Calculated properties

## MnFeB₈ in No. 10
MACE-MPA-0 (machine-learned potential) results
volume: 7.1 Å³/atom

## CoNiSi4 in P4/nmm
PBEsol results
volume: 12.7 Å³/atom

## Nb₂MoWS₄Se₄ in No. 6
rev-vdW-DF2 results
volume: 20.1 Å³/atom

## AlB2-type TiB2 in P6/mmm
PBE results
volume: 8.6 Å³/atom
lab value: volume 8.59 Å³/atom (diffraction)

## LaRhSi3 in I4mm
r2SCAN results
volume: 18.0 Å³/atom

## Ta₂Te₃S in No. 156
rev-vdW-DF2 results
volume: 25.6 Å³/atom

## α-Sn
GFN1-xTB (tight binding) results
volume: 34.4 Å³/atom
lab value: volume 34.19 Å³/atom (diffraction)

## Ge₂P₂Te in No. 164
LDA results
volume: 22.0 Å³/atom

## Hf₂V₂TiN₅ in No. 71
PBEsol results
volume: 10.0 Å³/atom

## CaTiO₃ in No. 148
rigid-ion Morse (force field) results
volume: 12.4 Å³/atom
lab value: CaTiO3 (Pnma): volume 11.18 Å³/atom (diffraction)

## TiNbSi₂ in No. 71
PBE results
volume: 15.3 Å³/atom

## Li₄NiPdAs₄ in No. 12
PBEsol results
volume: 17.1 Å³/atom

## In₂AlGaP₂As₂ in No. 42
r2SCAN results
volume: 24.2 Å³/atom

## hcp In
r2SCAN results
volume: 26.5 Å³/atom
lab value: In (I4/mmm): volume 25.49 Å³/atom (diffraction)

## AlB₂N₃ in No. 8
PET-MAD-S 1.6 (machine-learned potential) results
volume: 8.9 Å³/atom

## GaAl₂P₃ in No. 156
r2SCAN results
volume: 20.6 Å³/atom